{"compound": "L12 TaRh3", "measured": "a = 3.86 Å", "method": "rev-vdW-DF2", "unit-cell parameter a [Å]": 3.871}
{"compound": "rock-salt BaO", "space_group": "Fm-3m", "measured": "a = 5.523 Å (face-centred cubic)", "method": "vdW-DF3-opt2", "unit-cell parameter a [Å]": 5.519}
{"compound": "Ba2Cu3O4Cl2", "space_group": "I4/mmm, tetragonal", "measured": "a = 5.514, c = 13.824 Å (polycrystal, 298 K, XRD Rietveld refinement)", "method": "r²SCAN+rVV10", "unit-cell parameter a [Å]": 5.490, "c-axis length [Å]": 13.805}
{"compound": "orthorhombic barium dihydride", "measured": "a = 6.81, b = 4.168, c = 7.87 Å (powder X-ray diffraction, on the paper's own axes)", "method": "r²SCAN+D3", "unit-cell parameter a [Å]": 6.747, "unit-cell edge length b [Å]": 4.131, "c-axis length [Å]": 7.821}